| Compound | Space group | System | Functional | TC (linear response) [K] | experiment |
|---|---|---|---|---|---|
| Cr₂MnO₆ | No. 136 | transition: Curie | r²SCAN linear response, Monte Carlo | 414 | - |
| NbMn2Co4Si | P4/mmm | transition: Curie | PBE linear response, Monte Carlo | 907 | - |
| CuMnSe₂ | No. 33 | transition: Curie | r²SCAN linear response, Monte Carlo | 449 | - |
| NbO₆V₂ | No. 136 | transition: Curie | PBE linear response, Monte Carlo | 454 | - |
| manganous ferrite | No. 74 | transition: Curie | PBE+U linear response, Monte Carlo | 628 | MnFe2O4 (Fd-3m): Curie temperature = 575 K |
| C14 Be₂Fe | - | transition: Curie | PBE linear response, Monte Carlo | 928 | Curie temperature = 880 K |
| Cu₂Ga₃Mn₃Ni₈ | No. 47 | transition: Curie | PBE linear response, Monte Carlo | 441 | - |
| Fe4BeB | P4/mcc | transition: Curie | PBE linear response, Monte Carlo | 944 | - |
| Co₃Ga | No. 225 | transition: Curie | PBE linear response, Monte Carlo | 906 | - |
| lanthanum manganese oxide | No. 14 | transition: Curie | r²SCAN+U linear response, Monte Carlo | 537 | LaMnO3 (rhombohedral, R-3c): Curie temperature = 140 K |
| CCo₃Mn | No. 221 | transition: Curie | PBE linear response, Monte Carlo | 481 | - |
| AlCo₇ | No. 229 | transition: Curie | PBE linear response, Monte Carlo | 1280 | - |
| Ni₂O₆RuSc | No. 146 | transition: Curie | r²SCAN linear response, Monte Carlo | 466 | - |
| AlB₂Fe₂ | No. 65 | transition: Curie | PBE linear response, Monte Carlo | 413 | Curie temperature = 280 K (from an Arrott plot, on a polycrystal) |